DFT-PBEsol predicts that neutral interstitial Li (Liᵢ) in La₂Y₃LuO₉ (#156) (45-atom simulation cell) has a calculated widest gap near the Fermi level of 3.283 eV and a calculated gap between filled and empty levels of 0.000 eV.

DFT-PBEsol predicts that CsMnO₆At (#149) (remark: doubtful: the moment doesn't fit the electron count, so bands are partly filled on this k-mesh) has a calculated widest gap near the Fermi level of 0.638 eV and a calculated gap between filled and empty levels of 0.000 eV.

DFT-HSE06 gives a Ge dopant on a Pb site (Ge(Pb)) in LiZrRhPb (#216) (1 out of 8) a calculated widest gap near the Fermi level of 1.609 eV and a calculated gap between filled and empty levels of 1.609 eV.

PBE0 gives a Zn dopant on an Al site (Zn(Al)) in rhombohedral LaAlO₃ (1 out of 14) (remark: doubtful: the run may have ended in a false, metastable or unconverged electronic or spin state) a calculated widest gap near the Fermi level of 5.275 eV and a calculated gap between filled and empty levels of 0.000 eV. When undoped LaAlO3 (perovskite, R-3c) is measured, the band gap is 5.6 eV.

DFT-HSE06 gives a Zn dopant on a Na site (Zn(Na)) (site 1 of 2) in weberite-type Na₂Te₂O₇ (1 out of 8) a calculated widest gap near the Fermi level of 2.034 eV and a calculated gap between filled and empty levels of 0.000 eV.

DFT-r2SCAN predicts that Ga substituting for Zn in BeZnSi2P4 (I-4) (1 in 4) has a calculated widest gap near the Fermi level of 1.522 eV and a calculated gap between filled and empty levels of 0.000 eV.

DFT-r2SCAN gives a Hg dopant on an In site (Hg(In)) (site 1 of 2) in ScInAlN₃ (#156) (1 out of 6) a calculated widest gap near the Fermi level of 0.949 eV and a calculated gap between filled and empty levels of 0.000 eV.

DFT-HSE06 gives a neutral missing P atom (v(P)) (site 4 of 4) in In₇GaP₆Sb₂ (#8) (32-atom simulation cell) a calculated widest gap near the Fermi level of 0.597 eV and a calculated gap between filled and empty levels of 0.000 eV.

DFT-HSE06 predicts that a neutral missing F atom (Va(F)) in AgVF₆ (#148) (32-atom simulation cell) (remark: doubtful) has a calculated widest gap near the Fermi level of 1.704 eV.

DD-PBE0 predicts that a Te dopant on a S site (Te(S)) in CuBSSe (#9) (1 out of 10) has a calculated widest gap near the Fermi level of 2.149 eV and a calculated gap between filled and empty levels of 2.149 eV.

DFT-r2SCAN gives a Hg dopant on an Al site (Hg(Al)) in AuAlS₂ (#15) (25% Hg doping) a calculated widest gap near the Fermi level of 0.842 eV and a calculated gap between filled and empty levels of 0.000 eV.

MN12-SX gives K₃Ta₂NbO₉ (#65) a calculated widest gap near the Fermi level of 3.494 eV and a calculated gap between filled and empty levels of 3.494 eV.

DFT (LDA) predicts that a neutral missing Al atom (v(Al)) in AlNbO₄ (#13) (48-atom simulation cell) has a calculated widest gap near the Fermi level of 3.032 eV and a calculated gap between filled and empty levels of 0.000 eV.

DD-r2SCANH predicts that a Si dopant on a S site (Si(S)) in GaS (#166) (1 out of 14) (remark: doubtful) has a calculated widest gap near the Fermi level of 1.327 eV. Experimentally, GaS (3-layer polytype, R-3m) has a band gap of 2.55 eV (film, room-temperature photoluminescence).

DFT-HSE06 predicts that neutral interstitial Ar (Arᵢ) in Cs₃RbAg₂Bi₂ (#6) (32-atom simulation cell) has a calculated widest gap near the Fermi level of 1.290 eV and a calculated gap between filled and empty levels of 1.290 eV.

DFT-HSE06 predicts that a neutral Ca-on-Sr antisite in SrCaSi (F-43m) (24-atom cell) has a calculated widest gap near the Fermi level of 0.937 eV and a calculated gap between filled and empty levels of 0.937 eV.

rVV10 predicts that a Ga dopant on a Hg site (Ga(Hg)) in HgO (#154) (1 out of 12) has a calculated widest gap near the Fermi level of 0.474 eV and a calculated gap between filled and empty levels of 0.000 eV. Experiment gives undoped HgO (Pnma) a band gap of 2.15 eV (300 K).

TPSSh gives neutral interstitial O (Oᵢ) in Zr₂TiGeO₈ (#44) (36-atom simulation cell) a calculated widest gap near the Fermi level of 3.708 eV and a calculated gap between filled and empty levels of 3.708 eV.

DFT-HSE06 gives a Te dopant on a Cl site (Te(Cl)) in KAuCl₂ (#194) (1 out of 16) a calculated widest gap near the Fermi level of 2.318 eV, a calculated gap between filled and empty levels of 1.222 eV, a net spin moment of the cell of 1 μB and a largest spin moment on one atom of 0.555 μB.

DD-PBE0 predicts that a Mn dopant on a Fe site (Mn(Fe)) in CuFeI₄ (#5) (1 out of 6) has a calculated widest gap near the Fermi level of 0.779 eV, a calculated gap between filled and empty levels of 0.360 eV, a net spin moment of the cell of 1 μB and a largest spin moment on one atom of 4.208 μB.

DFT-HSE06 gives neutral interstitial H (Hᵢ) in perovskite KTaO₃ (40-atom simulation cell) a calculated widest gap near the Fermi level of 3.469 eV and a calculated gap between filled and empty levels of 0.000 eV. In the lab, undoped KTaO3 (perovskite, Pm-3m) shows a band gap of 3.5 eV.

GW (G0W0@r2SCAN) gives N substituting for O in SrLa2RuO6 (R-3) (1 in 24) a calculated widest gap near the Fermi level of 1.262 eV and a calculated gap between filled and empty levels of 1.262 eV.

DFT-r2SCAN gives KAuCdS2 (P2/c) a calculated widest gap near the Fermi level of 2.401 eV and a calculated gap between filled and empty levels of 2.401 eV.

r2SCAN+D3(BJ)-ATM gives breyite (CaSiO3) (P-1) a calculated widest gap near the Fermi level of 5.548 eV and a calculated gap between filled and empty levels of 5.548 eV.